At the r2SCAN+U level, CaCrO2 (P4/mmm) shows a bulk modulus of 130 GPa.
According to r2SCAN+U, Ca2Mn3O8 (C2/m) has a bulk modulus of 144 GPa. In the lab, it shows a bulk modulus of 136.8 GPa (monoclinic layered, 290 K, high-pressure neutron powder diffraction).
At the r²SCAN level, Be4SiO3N2 (Cmc21) shows a bulk modulus of 227 GPa.
At the r2SCAN+rVV10 level, Cs2Ag2PaTe4 (C222) shows a bulk modulus of 21 GPa.
According to r²SCAN, CaYPt2 (Cmcm) has a bulk modulus of 81 GPa.
According to r2SCAN+U, A-site-ordered perovskite NdCu3Fe4O12 has a bulk modulus of 209 GPa.
At the r²SCAN level, Th2Fe3Pd15 (P4/mmm) shows a bulk modulus of 166 GPa.
At the r2SCAN+U+rVV10 level, K2VO(SO4)2 (Cc) shows a bulk modulus of 40 GPa.
According to r²SCAN, theta-CuGa2 (P4/mmm) has a bulk modulus of 96 GPa.
At the r²SCAN level, ZrTcO4 (P2/c) shows a bulk modulus of 203 GPa.
At the r²SCAN level, Fe4Os3Ir9 (Pm-3n) shows a bulk modulus of 309 GPa.
According to r²SCAN, CrRu6Ga4Al (Immm) has a bulk modulus of 220 GPa.
At the r²SCAN level, Li2CuSiO4 (C2/c) shows a bulk modulus of 107 GPa.
At the GGA-PBEsol level, KSrRhNbO6 (Fddd) shows a bulk modulus of 179 GPa.
At the r²SCAN level, Ti4Ta7Mn (P4/mmm) shows a bulk modulus of 150 GPa.
At the r²SCAN level, Pd2HgPb (Fm-3m) shows a bulk modulus of 111 GPa.